DFT results

## ZrSiC2 (P3m1, no. 156)
DFT-PBE results
average volume per atom: 13.5 Å³/atom

## Ba2N (R-3m), at 1 GPa
DFT-PBEsol results
average volume per atom: 31.7 Å³/atom
experimental value: Ba2N (R-3m) at ambient pressure: volume = 35.03 Å³/atom (293 K, diffraction)

## ZnSiN2 (zinc silicon nitride) (R-3m, no. 166), (0001) plane strained biaxially by +1.6%
DFT-PBE results
average volume per atom: 9.0 Å³/atom

## PdAl (P213, no. 198)
DFT-PBE results
average volume per atom: 14.8 Å³/atom

## C (carbon) (Fd-3m, no. 227), uniaxial [001] strain of -0.8%
RPBE results
average volume per atom: 5.7 Å³/atom
experimental value: unstrained C (Fd-3m): volume = 5.67 Å³/atom (diffraction)

## Ag3Rh (Pm-3m, no. 221)
DFT-PBEsol results
average volume per atom: 15.8 Å³/atom

## antifluorite sodium telluride
DFT-PBEsol results
average volume per atom: 31.8 Å³/atom
experimental value: volume = 32.42 Å³/atom (diffraction)

## half-Heusler TiNiSb
DFT-PBEsol results
average volume per atom: 16.9 Å³/atom
experimental value: volume = 16.87 Å³/atom (diffraction)

## marcasite-type OsP2 (Pnnm)
DFT-PBE results
average volume per atom: 15.0 Å³/atom
experimental value: volume = 14.64 Å³/atom (diffraction)

## B2 ruthenium aluminide
DFT-PBEsol results
average volume per atom: 13.2 Å³/atom
experimental value: volume = 13.39 Å³/atom (diffraction)

## rocksalt titanium nitride, at 5 GPa
MEAM (force field) results
average volume per atom: 9.5 Å³/atom
experimental value: TiN (Fm-3m) at ambient pressure: volume = 9.49 Å³/atom (diffraction)

## theta-Al2Cu (I4/mcm, no. 140), at 3 GPa
DFT-PBEsol results
average volume per atom: 14.1 Å³/atom
experimental value: Al2Cu (I4/mcm) at ambient pressure: volume = 14.96 Å³/atom (diffraction)

## zincblende beryllium telluride, uniaxial [111] strain of -0.5%
CHGNet 0.3.0+D3(BJ) (machine-learned potential) results
average volume per atom: 21.7 Å³/atom

## InAl3Sb2As2 (P-4m2, no. 115)
DFT-r2SCAN results
average volume per atom: 27.5 Å³/atom

## RuRh2Al3 (P-3m1)
DFT-PBEsol results
average volume per atom: 13.1 Å³/atom

## δ-TiH2 (Fm-3m), at 1.5 GPa
DFT-PBEsol results
average volume per atom: 6.9 Å³/atom
experimental value: TiH2 (Fm-3m) at ambient pressure: volume = 7.42 Å³/atom (diffraction)